| compound | symmetry | system | experimental value | theory | remark | result |
|---|---|---|---|---|---|---|
| CsNa₂H₂F | Immm | neutral Na vacancy (VNa), supercell of 30 atoms | - | r2SCAN | - | mean outward relaxation of the nearest neighbours around the defect 0.233 angstrom; maximum atomic displacement in the host lattice 0.293 angstrom |
| Zn₅HgS₆ | P1 | - | - | PET-MAD-S 1.6+D3(BJ) (machine-learned potential) | - | E_f -0.8 eV per atom |
| MgCdS2 | P-4m2 | Au substituting for Mg, 1 in 8 | - | HSE06 | - | lattice parameter a 4.132 angstrom; cell length c 5.623 angstrom; average distance from the dopant site to its 4 nearest neighbors 2.480 angstrom; relative change in volume per atom -0.142 % |
| MgPt₆Bi | P4/mmm | neutral Bi-on-Pt antisite (BiPt) (next to 4 Bi and 8 Pt), pure-element reservoirs, 32-atom supercell | - | BEEF-vdW | doubtful: it includes the strain energy of another functional's geometry | formation energy E_f 3.2 eV |
| rocksalt YSe(001) surface | - | slab thickness = 14.2 Å | - | r2SCAN+rVV10 | doubtful: it includes the strain energy of another functional's geometry | specific surface energy 0.6 J/m^2 |
| WIr₂In | P4/mmm | Ag at the In position (AgIn), substitution level 1/8 | - | SOGGA | - | density of states within about 0.4 eV of the Fermi energy 0.480 states/eV per atom |
| Sr₂Pd₄CuSi₃ | P4̄m2 | - | - | HSE06 | - | density of states within about 0.4 eV of the Fermi energy 0.417 states/eV per atom |
| Mg2CdO3 | Cc | neutral H interstitial, 36-atom cell, from the pure elements | - | r2SCAN | - | formation energy E_f 1.1 eV |
| YAlCO | P63mc | (11-20) surface, 3.4 Å film | - | r2SCAN+D3(BJ) | - | specific surface energy 1.6 J/m^2 |
| NaNbS₆ | Cc | neutral Na vacancy (VNa), pure-element reservoirs, 32-atom supercell | - | r2SCAN | - | formation energy E_f 3.0 eV |
| Cu₂ZnBr₄ | I4̄2m | - | - | EV93 | - | harmonic mean of the directional hole effective masses 1.488 m0 |
| Cu₂GeS₃ | Cmc2₁ | - | Cu2GeS3 (Cc): band gap = 1.59 eV (exciton photoluminescence) | HSE06 | - | calculated widest gap in the density of states around E_F 1.650 eV; calculated energy of the lowest unoccupied state relative to the highest occupied state 1.650 eV |
| IrO₃(112̄0) surface | R3̄c | slab thickness = 4.8 Å | - | vdW-DF2 | doubtful: it includes the strain energy of another functional's geometry | specific surface energy 1.1 J/m^2 |
| Ca₂BN₂F | Pnma | Si at the B position (SiB), substitution level 1/8 | - | r2SCAN | - | ΔE_sub 3.1 eV |
| InAl₃PAs₃ | P3m1 | N at the P position (NP) (next to 3 Al and 1 In), substitution level 1/6 | - | LDA | doubtful: it includes the strain energy of another functional's geometry | ΔE_sub 0.4 eV |
| WSSe | Pmma | 2D sheet, 2 layers thick | WSSe (P3m1): optical gap = 1.9 eV (film, 1 layer, 0 K, photoluminescence) | r2SCAN | - | calculated energy band gap 1.4 eV |
| In₃SeF₇ | P3m1 | 2D sheet, 1-layer | - | rVV10 | - | cleavage energy E_cl 0.1 J/m^2 |
| Al2SnTe | I-42d | - | - | r2SCAN | - | lattice parameter a 6.224 angstrom; cell length c 12.51 angstrom |
| BiAlO3 | Pnma | (100) surface, 8.1 Å film | - | PBEsol | - | specific surface energy 1.1 J/m^2 |
| SrZnAsF | - | thin film exposing the (100) face, ≈8 Å thick, As → P substitution at the outermost As sites | - | r2SCAN | - | ionization energy 3.7 eV |
| Sr2CaNi7B2 | C2/m | Pt substituting for Ni (6-fold site), 1 in 21 | - | PBEsol | - | ΔE_sub -1.7 eV |
| Mo₂PtC | P3̄m1 | - | - | PET-OMAD-S (machine-learned potential) | - | elastic constant C44 146.1 GPa; Poisson's ratio (Voigt–Reuss–Hill average) 0.304; polycrystalline P-wave velocity 5.761 km/s; transverse sound velocity v_t of the polycrystalline aggregate 3.054 km/s; Debye temperature (elastic) 434.6 K |
| Sc₃AsS₂ | C2/m | P at the As position (PAs), substitution level 1/5 | - | r2SCAN | - | lattice parameter a 6.482 angstrom; b 11.22 angstrom; cell length c 3.746 angstrom; average distance from the dopant site to its 6 nearest neighbors 2.580 angstrom; relative change in volume per atom -0.569 % |
| Mg₄RhNi(110) surface | P4/mmm | slab thickness = 6.6 Å | - | HSE06 | doubtful | density of states within about 0.2 eV of the Fermi energy 0.455 states/eV per atom |
| KNa₂Au₃As₂ | R3̄m | neutral K vacancy (VK), pure-element reservoirs, 32-atom supercell | - | HSE06 | doubtful: it includes the strain energy of another functional's geometry | formation energy E_f 2.0 eV |
| Ba₃NiRu₂Ir₃Sb₄As₂ | C2 | - | - | r2SCAN+rVV10 | doubtful: it includes the strain energy of another functional's geometry | mixing enthalpy with respect to F222 Ba₃NiRu₂Ir₃As₆ and F222 Ba₃NiRu₂Ir₃Sb₆ 9.761 meV per atom |
| NiTi(001) surface | P2₁/m | slab thickness = 18.6 Å | - | rMS-RPBEl | - | workfunction 3.8 eV |
| MoP2 | Cmc21 | Nb substituting for Mo, 1 in 12 | - | OFR2 | doubtful: it includes the strain energy of another functional's geometry | ΔE_sub -0.4 eV |
| Sc₃GaO | P6₃/mmc | Al at the Ga position (AlGa), substitution level 1/6 | - | PBEsol | - | ΔE_sub 0.4 eV |
| PdAuSnBi | P3m1 | neutral Pd-on-Au antisite (PdAu), pure-element reservoirs, 36-atom supercell | - | r2SCAN | - | formation energy E_f -0.5 eV |
| Ta₃Nb₂W₅(110) surface | P2/m | slab thickness = 4.7 Å | - | r2SCAN | - | mean distance to the closest neighbouring atom 2.580 angstrom; film thickness (nucleus to nucleus) 4.117 angstrom; shortest interatomic distance 2.465 angstrom |
| KRuPb₂O₆(010) surface | P2₁/c | slab thickness = 6.3 Å | - | PBEsol+DMFT | - | highest long-lived on-site d-electron moment in the paramagnetic (PM) phase 0.478 μ_B; largest instantaneous d-shell magnetic moment 1.697 μ_B; quasiparticle mass enhancement 1.537 |